DFT results

1. W5Co (Cmmm): WC net magnetization 0.27 μB/atom
2. Sr₂PbHf₃O₉ (P4/mmm), +3.6% shear strain between [100] and [001]: PBE0@PBE calculated band gap 5.13 eV
3. WMoS2Se2 (Cm), +0.8% uniaxial strain along [010]: PBE+D3(BJ) cell parameter a 12.58 Å, b lattice parameter 3.242 Å, unit cell dimension c 5.564 Å, calculated density 7.434 g/cm^3, average nearest-neighbor distance ⟨d_NN⟩ 2.446 Å, shortest S–X distance (X in the first shell) 2.402 Å
4. InBi (Fm-3m): GGA-PBEsol average DOS within approximately ±0.2 eV of the Fermi level 0.632 states/eV per atom, average electron speed at the Fermi level 11.15 10⁵ m/s
5. NiB (Cmcm): GGA-PBE DOS at the Fermi level 0.279 states/eV per atom, average electron speed at the Fermi level 4.688 10⁵ m/s
6. MgZn₃SSe₃ (Pm), -2% biaxial strain in the (001) plane: DFT-LDA m_h* (harmonic average over directions) 0.301 m0, ΔE vs. the undeformed cell 4.412 meV/atom, mean biaxial stress (tension positive) -1.587 GPa
7. stannite-type Cu₂ZnGeTe₄: r²SCAN cell volume per atom 27.2 A^3/atom
8. BaIn2SbP (P63mc): MACE-MPA-0 (machine-learned potential) polycrystalline shear modulus in the Voigt-Reuss-Hill approximation 19.23 GPa, isotropic Young's modulus in the Voigt–Reuss–Hill (VRH) scheme 49.26 GPa, C11 61.42 GPa, C12 24.29 GPa, C13 27.36 GPa, C33 56.49 GPa
9. CeCuGeH (P-3m1): GGA-PBE C33 116.7 GPa, C44 69.33 GPa, ν (Hill average) 0.220, v_L (polycrystal) 4.825 km/s, aggregate shear-wave velocity V_S 2.892 km/s, elastic Debye temperature θ_D 380.5 K
10. cubic scandium(III) nitride: HSE (remark: doubtful: the step to a band edge, which was taken from another method's bands, may not hold here) calculated minimum direct band gap 1.976 eV [experimental value: smallest direct gap = 2.1 eV (rock-salt)]
11. InGaSSe (P-6m2), -2% uniaxial strain along [0001]: SevenNet-0+D3(BJ) (machine-learned potential) (remark: without LO-TO splitting) ω_max(Γ) 278 cm-1
12. MgCd₂ZnSe₄ (I-4), +1.2% biaxial strain in the (001) plane: WC calculated band gap 1.03 eV
13. orthorhombic PtSi (Pnma), at 12 GPa: r²SCAN calculated band gap 0.00 eV [experimental value: PtSi (B31, Pnma) at ambient pressure: band gap = 0 eV (a metal, no gap)]
14. Na₂La₂O₃Se (Imm2): MACE-MPA-0 (machine-learned potential) cell volume per atom 22.2 A^3/atom
15. Hg₄S₂SeTe (P3m1), -2% biaxial strain in the (11-20) plane: GGA-PBE cell volume per atom 29.8 A^3/atom
16. Ba2SbVO6 (Fm-3m): GGA-PBE net magnetization 0.20 μB/atom
17. SiGe₇ (P-43m), +2% biaxial strain in the (110) plane: r²SCAN ΔE vs. the undeformed cell 9.869 meV/atom, mean biaxial stress (tension positive) 3.336 GPa
18. Ir₂Cu (P4/mmm): GGA-PBEsol calculated density 16.55 g/cm^3, average nearest-neighbor distance ⟨d_NN⟩ 2.450 Å, cell parameter a 3.849 Å, unit cell dimension c 3.034 Å, mean distance between the iridium site and the 4 closest atoms 2.450 Å
19. CoCu₃ (P-6m2): GGA-PBE average DOS within approximately ±0.2 eV of the Fermi level 0.665 states/eV per atom, average electron speed at the Fermi level 4.307 10⁵ m/s, spin polarization ratio near the Fermi energy -50.48 %, largest local magnetic moment (spin contribution) 1.702 μB
20. Sn₂STe, two-dimensional crystal: GGA-PBE cell parameter a 4.393 Å, average nearest-neighbor distance ⟨d_NN⟩ 2.739 Å, geometric thickness (center to center of the outermost atoms) 2.912 Å, shortest Sn–X distance (X in the first shell) 2.566 Å, distance from tin to the furthest atom in its first coordination sphere 3.107 Å
21. Sc5AlN6 (P-6m2): PET-OMAD-S+D3(BJ) (machine-learned potential) polycrystalline shear modulus in the Voigt-Reuss-Hill approximation 77.64 GPa, isotropic Young's modulus in the Voigt–Reuss–Hill (VRH) scheme 203.0 GPa, ν (Hill average) 0.307
22. In₂GaAlAs₄ (P3m1): DFT-LDA calculated band gap 0.00 eV
23. xenotime YPO4 (I41/amd): GGA-PBE calculated minimum direct band gap 5.938 eV [experimental value: optical gap = 8.55 eV (powder, 7 K, exciton peak in VUV luminescence excitation spectrum)]
24. hafnium(IV) chloride (HfCl₄) (P2/c): PBE+D3(BJ) calculated density 3.899 g/cm^3, average nearest-neighbor distance ⟨d_NN⟩ 2.376 Å, cell parameter a 6.305 Å, b lattice parameter 7.388 Å, unit cell dimension c 6.175 Å, conventional unit cell angle β 108.5 ° [experimental value: density = 3.9 g/cm³, a = 6.327, b = 7.377, c = 6.2 Å (diffraction, on the paper's own axes)]